Calculations on CdMgSeTe [#24] with DFT (LDA) yield a hole mass (harmonic mean over directions) of 0.290 m_e.
Calculations on As2CoRuSr [#119] with DFT-HSE06 yield a calculated band gap of 0.00 eV.
With LAK, we obtain for Bi3Ga5PSb [#44] (remark: doubtful: it includes the strain energy of another functional's geometry) an energy of formation of -0.12 eV per atom.
Calculations on C54 Al2Ru (-1.5% uniaxial strain along [010]) with MACE-MPA-0 (machine-learned potential) yield a lowest optical phonon at the zone centre (negative if imaginary) of 129.8 cm⁻¹.
With DFT-PBEsol, we obtain for AlCl5Cs2 [#123] (remark: doubtful) a hole mass (harmonic mean over directions) of 1.699 m_e.
With MACE-MPA-0 (machine-learned potential), we obtain for dhcp Pd [P63/mmc] (+1.6% uniaxial strain along [11-20]) a volume of 15.6 Å³ per atom. In the lab, unstrained Pd (Fm-3m) shows a volume of 14.75 Å³/atom (diffraction).
With PET-OMat-S (machine-learned potential), we obtain for Mn4Zn3GaSi4 [Amm2] a volume of 14.1 Å³ per atom.
Calculations on Al2NP [#160] (at 7.5 GPa) with DFT-PBEsol yield a volume of 14.1 Å³ per atom.
Calculations on InPd3 [#221] (+0.8% uniaxial strain along [110]) with DFT-PBEsol yield a lowest optical phonon at the zone centre (negative if imaginary) of 121.8 cm⁻¹.
Calculations on Fe3S4 [Fd-3m] (at 5 GPa) with DFT (LDA) yield a calculated band gap of 0.00 eV.
With PET-MAD-S 1.6 (machine-learned potential), we obtain for GaAl3P2Sb2 [R3m] an elastic constant C44 of 31.63 GPa, a Poisson's ratio (Hill average) of 0.264, a Vickers hardness (empirical estimate) of 5.182 GPa, a longitudinal speed of sound in a polycrystal of 5.289 km/s, a transverse speed of sound in a polycrystal of 2.995 km/s and an elastic Debye temperature of 340.2 K.
Calculations on pyrite-type PtSb2 [Pa-3] (-2.25% biaxial strain in the (001) plane) with DFT-r2SCAN yield a density of states within about 0.4 eV of the Fermi level of 0.127 states/eV per atom, an energy relative to the unstrained cell of 20.98 meV/atom and a mean in-plane stress, positive in tension of -6.810 GPa.